MgZnSe2 (Cm), -0.8% biaxial strain in the (100) plane by PBEsol -> volume 24.1 Å³ per atom
Ba$_{2}$SrZr$_{2}$SnO$_{9}$ (P3m1) by MACE-MPA-0 (machine-learned potential) -> volume 14.9 Å³ per atom
GaBN$_{2}$ (P$\bar{6}$m2) by r2SCAN+rVV10 -> volume 12.5 Å³ per atom
lithium gold chloride LiAuCl$_{2}$ (R$\bar{3}$m), at a pressure of 9 GPa by PBEsol -> volume 15.9 Å³ per atom
WMo5N6 (C2/m), +1% uniaxial strain along [010] by PET-OMAD-S (machine-learned potential) -> volume 9.8 Å³ per atom
indium arsenide InAs (P4/nmm) by PBE+D3(BJ) -> volume 23.4 Å³ per atom [experimental value: InAs (F-43m): volume 27.79 Å³/atom (diffraction)]
smithsonite (ZnCO$_{3}$) (R$\bar{3}$c) by optB88-vdW -> volume 9.6 Å³ per atom [experimental value: volume 9.39 Å³/atom (diffraction)]
ordered Si$_{0.5}$Sn$_{0.5}$ (Pmma) by PBE -> volume 27.7 Å³ per atom
zinc-blende BN, [111] axis strained uniaxially by +1.5% by PBEsol -> volume 5.9 Å³ per atom [experimental value: unstrained BN (F-43m): volume 5.91 Å³/atom (diffraction)]
indium gallium phosphide InGa$_{2}$P$_{3}$ (R3) by GFN1-xTB (tight binding) -> volume 23.4 Å³ per atom
ordered CdS$_{0.5}$Se$_{0.5}$ (P$\bar{4}$m2), P$\bar{4}$m2 ordered phase, 33% dissimilar pairs by PBEsol -> volume 26.5 Å³ per atom
lanthanum cobalt platinum silicide LaCoPtSi$_{2}$ (I$\bar{4}$m2) by PET-OMat-S (machine-learned potential) -> volume 17.3 Å³ per atom